How well do first-principles methods describe Bi2Ge3O9 (P63/m)?

Static dielectric constant. Calculations give 10.75 with r²SCAN. Experiment gives 9.7 (polycrystal, microwave dielectric measurement).

Lattice constant a. Calculations give 7.066 Å with LAK, 6.955 Å with HSE06+D3, 7.156 Å with BEEF-vdW, 6.845 Å with DFT-LDA, 7.022 Å with revPBE+D3, 7.001 Å with r²SCAN, 7.098 Å with GGA-PBE, 6.971 Å with r²SCAN+D4, 7.051 Å with HSE, 7.009 Å with PBE+D3, 6.966 Å with r²SCAN+D3, 6.951 Å with GGA-PBEsol, 7.206 Å with BLYP and 6.969 Å with SCAN. Measurements give 7.006 Å (diffraction).

Volume. Calculations give 15.08 Å³/atom with PET-OMat-S+D3(BJ) (machine-learned potential), 14.66 Å³/atom with r²SCAN+rVV10, 16.16 Å³/atom with BEEF-vdW, 15.89 Å³/atom with GGA-PBE, 16.07 Å³/atom with B3LYP, 15.54 Å³/atom with LAK, 14.4 Å³/atom with PET-OMAD-S+D3(BJ) (machine-learned potential), 15.41 Å³/atom with HSE, 14.75 Å³/atom with r²SCAN+D3(BJ), 15.02 Å³/atom with r²SCAN, 14.23 Å³/atom with DFT-LDA, 14.7 Å³/atom with HSEsol, 15.36 Å³/atom with PBE0 and 14.85 Å³/atom with GGA-PBEsol. Measurements give 14.86 Å³/atom (diffraction).

Lattice constant c. Calculations give 10.07 Å with rVV10, 10.39 Å with revPBE, 9.823 Å with DFT-LDA, 10 Å with PBE0, 10.2 Å with GGA-PBE, 9.96 Å with MS2, 9.979 Å with GGA-PBEsol, 9.904 Å with r²SCAN, 10.46 Å with RPBE, 10.3 Å with vdW-DF2, 9.994 Å with rev-vdW-DF2, 10.02 Å with HSE, 9.922 Å with vdW-DF-cx and 9.86 Å with HSEsol. Experiment gives 9.786 Å (diffraction).